First-principles data

## cubic SnV3 (Pm-3n)
r2SCAN meta-GGA results
largest local moment: 1.51 μ_B
μ_0M: 0.00 T
abs(P(E_F)): 0.0 %
energy of the lowest non-ferromagnetic order relative to the ferromagnetic state: -55 meV per magnetic atom

## orthorhombic CoNbB (Pnma)
r2SCAN meta-GGA results
remark: the magnetic order is undecided
largest local moment: 0.33 μ_B
μ_0M: 0.13 T
abs(P(E_F)): 12 %
energy of the lowest non-ferromagnetic order relative to the ferromagnetic state: 1 meV per magnetic atom

## tetragonal ZrSc3Sb2 (I4/mmm)
r2SCAN meta-GGA results
remark: the magnetic order is undecided
largest local moment: 0.29 μ_B
μ_0M: 0.03 T
abs(P(E_F)): 2 %
energy of the lowest non-ferromagnetic order relative to the ferromagnetic state: 0.0 meV per magnetic atom

## UTaB4 (P6/mmm)
r2SCAN meta-GGA results
remark: the magnetic order is undecided
largest local moment: 0.95 μ_B
μ_0M: 0.00 T
abs(P(E_F)): 0.0 %
energy of the lowest non-ferromagnetic order relative to the ferromagnetic state: -2 meV per magnetic atom

## monoclinic Ti3Te4 (C2/m)
r2SCAN+rVV10 results
remark: the magnetic order is undecided
largest local moment: 1.06 μ_B
μ_0M: 0.02 T
abs(P(E_F)): 28 %

## Rh2NbIn (Fm-3m)
r2SCAN meta-GGA results
largest local moment: 0.40 μ_B
μ_0M: 0.20 T
abs(P(E_F)): 10 %
energy of the lowest non-ferromagnetic order relative to the ferromagnetic state: 6 meV per magnetic atom

## tetragonal BiCoO3 (P4mm)
r2SCAN+U results
largest local moment: 2.72 μ_B
μ_0M: 0.00 T
energy of the lowest non-ferromagnetic order relative to the ferromagnetic state: -142 meV per magnetic atom
experiment: ordered moment = 2.93 μB (tetragonal, for Co, 300 K)

## hexagonal HfU2 (P6/mmm)
r2SCAN meta-GGA results
largest local moment: 1.13 μ_B
μ_0M: 0.00 T
abs(P(E_F)): 0.0 %
energy of the lowest non-ferromagnetic order relative to the ferromagnetic state: -7 meV per magnetic atom

## orthorhombic Ir4RhFe (Pmmm)
r2SCAN meta-GGA results
largest local moment: 3.04 μ_B
μ_0M: 0.35 T
abs(P(E_F)): 4 %
energy of the lowest non-ferromagnetic order relative to the ferromagnetic state: 22 meV per magnetic atom

## tetragonal Th2O2Te (I4/mmm)
r2SCAN+rVV10 results
largest local moment: 0.03 μ_B
μ_0M: 0.04 T
abs(P(E_F)): 57 %

## FeH (F-43m)
r2SCAN meta-GGA results
largest local moment: 2.38 μ_B
μ_0M: 2.04 T
abs(P(E_F)): 56 %
energy of the lowest non-ferromagnetic order relative to the ferromagnetic state: 63 meV per magnetic atom
experiment: FeH (P63/mmc): ordered moment = 2.2 μB (powder, for Fe); FeH (ε' (double hcp), P63/mmc): saturation moment per atom = 1.1 μB (0 K, approximate, x about 1)

## NaMnSb (P4/nmm)
r2SCAN+rVV10 results
largest local moment: 4.14 μ_B
μ_0M: 0.00 T
energy of the lowest non-ferromagnetic order relative to the ferromagnetic state: -338 meV per magnetic atom
experiment: ordered moment = 4.08 μB (PbFCl type, for Mn, extrapolated to 0 K)

## orthorhombic Fe2MoB4 (Immm)
r2SCAN meta-GGA results
largest local moment: 1.92 μ_B
μ_0M: 0.00 T
abs(P(E_F)): 0.0 %
energy of the lowest non-ferromagnetic order relative to the ferromagnetic state: -86 meV per magnetic atom

## cubic CaAs (Fm-3m)
r2SCAN meta-GGA results
remark: the magnetic order is undecided
largest local moment: 0.29 μ_B
μ_0M: 0.10 T
abs(P(E_F)): 51 %
energy of the lowest non-ferromagnetic order relative to the ferromagnetic state: -0.3 meV per magnetic atom

## rhombohedral MnHgO3
r2SCAN+U results
largest local moment: 2.81 μ_B
μ_0M: 0.65 T
energy of the lowest non-ferromagnetic order relative to the ferromagnetic state: 8 meV per magnetic atom

## cubic AlY3 (Pm-3m)
r2SCAN+rVV10 results
largest local moment: 0.31 μ_B
μ_0M: 0.15 T
abs(P(E_F)): 33 %
energy of the lowest non-ferromagnetic order relative to the ferromagnetic state: 12 meV per magnetic atom